Computed values

- BeNb5Zn2 in I4/mcm, No. 140, spin-orbit: if heavy: DFT (r2SCAN) logarithmic mean energy of the phonons that couple in r2SCAN, with any correction for spin-orbit coupling 16.5 meV, London penetration depth without defects in r2SCAN, with any correction for spin-orbit coupling 95 nm, coherence length without defects in r2SCAN, with any correction for spin-orbit coupling 49 nm, spread of the superconducting gap over the Fermi surface in r2SCAN, with any correction for spin-orbit coupling 31 %, product of λ and the phonons' mean square energy in r2SCAN, with any correction for spin-orbit coupling 260 meV²
- ErHgSn in P63/mmc: DFT (r2SCAN) volume 25.3 Å³ per atom
- Ba2MnO6W in Fm-3m, No. 225, temperature: 300, grain: 50: Boltzmann equation in PET-OMat, on a structure that the potential relaxed and DFT didn't mean lattice thermal conductivity in grains of 50 nm at 300 K by the Boltzmann equation in a learned potential 3.00 W/(m K)
- (001) Ca5Hg6O11 surface in Cmcm, No. 63: DFT (r2SCAN) (remark: may be polar) surface energy 1.08 J/m²
- MgCoCrO4 in Imma, temperature: 300: Boltzmann equation in r2SCAN+U mean width of the phonons, as a share of their frequency, at 300 K by the Boltzmann equation in r2SCAN+U 0.45 %, share of the lattice thermal conductivity that is tunnelling between modes at 300 K by the Boltzmann equation in r2SCAN+U 0.72 %
- La2MgS3 in P-3m1, No. 164: r2SCAN+rVV10 energy of formation -2.12 eV per atom
- F4LuNa in P3, No. 143: hybrid DFT (HSE06) theoretical least direct gap 9.57 eV
- suredaite (PbS3Sn), (001) slab: r2SCAN+rVV10 surface energy 0.30 J/m²
- (100) Te3Zr surface in Cmcm, No. 63: r2SCAN+D4 surface energy 0.09 J/m²
- AlCScTe in Pna2_1, No. 33: DFT (r2SCAN) net moment 0.00 μB per atom
- GaSe in C2/m, No. 12: r2SCAN+rVV10 density 5.00 g/cm³, energy above competing phases 17 meV/atom, cohesive energy 3.53 eV/atom [expt.: GaSe (hexagonal): density = 5.03 g/cm³ (300 K)]
- B6FeMn in Cm, No. 8: DFT (r2SCAN) net moment 0.00 μB per atom
- BaO5Sn2 in Pbam, No. 55, wavelength: 266, thickness: 1000, diameter: 30, bias: 2, gap: HSE06, bands: semilocal: AMSET (on r2SCAN's bands) mobility of electrons in the photodiode 130.3 cm²/(V s), mobility of holes in the photodiode 7.5 cm²/(V s)
- CdGeO3 perovskite in Pnma, No. 62: DFT (r2SCAN) volume 10.3 Å³ per atom [expt.: CdGeO3 (C2/c): volume = 13.41 Å³/atom (diffraction)]
- RhScSe in F-43m, No. 216: DFT (r2SCAN) shear modulus 39 GPa, Young's modulus 107 GPa
- rhombohedral GeTe: hybrid DFT (HSE06) assured density-of-states mass of the holes in HSE06 0.83 mₑ